Computed values

| Compound | Symmetry | System | Theory | Remark | Result | experiment |
|---|---|---|---|---|---|---|
| orthorhombic tridymite (SiO2) | C2221 | -1% uniaxial strain along [010] | DFT-PBE | - | cell length a 5.044 angstrom; b 8.834 angstrom; cell parameter along the c axis 8.402 angstrom; density 2.132 g/cm3; average nearest-neighbor distance ⟨dNN⟩ 1.620 angstrom; min. Si–1NN distance 1.615 angstrom | SiO2 (C2221): a = 5.034, b = 8.755, c = 8.212 Å (diffraction, on the paper's own axes); unstrained SiO2 (α-tridymite, C2221): density = 2.26 g/cm³ (natural mineral) |
| Al7Co4Ir | Pmmm | ε_biax = +0.5% in the (001) plane | DFT-PBE | - | longest center-to-vertex distance in the Co coordination polyhedron 2.754 angstrom; strain component in the direction normal to (001) -0.194 % | - |
| RuFe7 | P-6m2 | - | optB88-vdW | - | average DOS within approximately ±0.2 eV of the Fermi level 1.193 states/eV per atom | - |
| ordered AlP0.5As0.5 | P-4m2 | - | DFT (LDA) | - | V/N 21.1 A^3/atom | - |
| dhcp Al | P63/mmc | - | DFT (LDA) | without LO-TO splitting | top zone-centre optical mode 321 cm⁻¹ | - |
| CrTaO4 | I41md | +0.8% biaxial strain in the (110) plane | DFT-PBEsol | - | strain component in the direction normal to (110) -1.009 % | - |
| Cd4Hg2Se3Te3 | P3m1 | - | r2SCAN+D3(BJ) | - | ΔHf -0.47 eV atom⁻¹ | - |
| AlGa6Sb7 | R3 | - | SevenNet-l3i5 (machine-learned potential) | - | lowest zone-center optical phonon frequency (negative if imaginary) 52.22 cm⁻¹ | - |
| CuO2 | Cmcm | - | PBE+D3(BJ) | - | average DOS within approximately ±0.2 eV of the Fermi level 0.774 states/eV per atom | - |
| PtV2P2Br2 | C2/m | +2% uniaxial strain along [100] | DFT-PBE | - | cell length a 12.95 angstrom; b 3.444 angstrom; cell parameter along the c axis 6.220 angstrom; density 6.429 g/cm3; average nearest-neighbor distance ⟨dNN⟩ 2.419 angstrom; min. V–1NN distance 2.314 angstrom | - |
| WSSe | P-6m2 | - | DFT-HSE06 | - | calculated direct gap Eg,dir 1.410 eV | WSSe (alloy, P63/mmc): optical gap = 1.77 eV (1 layer, micro-photoluminescence peak) |
| Ti2PbBaO6 | Fm-3m | - | GLLB-SC | - | reciprocal of the direction-averaged inverse hole effective mass 0.995 m₀ | - |
| delafossite PdCoO2 | R-3m | at 6 GPa | PET-OMat-S (machine-learned potential) | - | V/N 10.2 A^3/atom | - |
| NaCuS | P4/nmm | +3% biaxial strain in the (001) plane | DFT (LDA) | - | lowest zone-center optical phonon frequency (negative if imaginary) 68.36 cm⁻¹ | - |
| SiGe | Pnma | +2% uniaxial strain along [010] | DFT-PBE | - | V/N 22.3 A^3/atom | - |
| Cu2ZnSnS4 | I-4 | +1.6% uniaxial strain along [001] | DFT-PBE | - | cell length a 5.437 angstrom; cell parameter along the c axis 11.11 angstrom; density 4.443 g/cm3; average nearest-neighbor distance ⟨dNN⟩ 2.348 angstrom; min. Zn–1NN distance 2.372 angstrom; longest center-to-vertex distance in the Zn coordination polyhedron 2.372 angstrom | unstrained Cu2ZnSnS4 (I-4): density = 4.404 g/cm³ (single crystal); unstrained Cu2ZnSnS4 (kesterite, I-4): a = 5.434, c = 10.856 Å (single crystal, single-crystal XRD) |